At the r²SCAN level, orthorhombic aluminum tetraoxycarbide in Cmc2₁ shows a lattice constant a of 5.735 Å, a lattice constant b of 8.533 Å, a lattice constant c of 9.090 Å, a density of 2.746 g/cm³, a mean distance to the nearest neighbour of 1.799 Å and a shortest distance from C to its first shell of neighbours of 1.896 Å. Experimentally, it has a = 5.76, b = 8.537, c = 9.121 Å (diffraction, on the paper's own axes). According to PBEsol, tetragonal RaCrS₂ in P4/nmm (+1.5% biaxial strain in the (001) plane) has a lattice constant a of 4.667 Å, a lattice constant c of 9.051 Å, a density of 5.765 g/cm³, a mean distance to the nearest neighbour of 2.585 Å, a shortest distance from Ra to its first shell of neighbours of 3.164 Å and a longest distance from Ra to its first shell of neighbours of 3.868 Å. At the HSE06 level, Cd4Zn2S3Te3 in Cm (+0.5% biaxial strain in the (001) plane) shows a lattice constant a of 22.89 Å, a lattice constant b of 4.276 Å, a lattice constant c of 6.899 Å, a density of 5.210 g/cm³, a mean distance to the nearest neighbour of 2.548 Å and a shortest distance from S to its first shell of neighbours of 2.435 Å. At the HSE06 level, tetragonal Ta₄Os₂NiPdSn₄ in I4̄ (+3% biaxial strain in the (001) plane) shows a lattice constant a of 6.323 Å, a lattice constant c of 11.96 Å, a density of 12.12 g/cm³, a mean distance to the nearest neighbour of 2.633 Å, a shortest distance from Pd to its first shell of neighbours of 2.694 Å and a longest distance from Pd to its first shell of neighbours of 2.742 Å.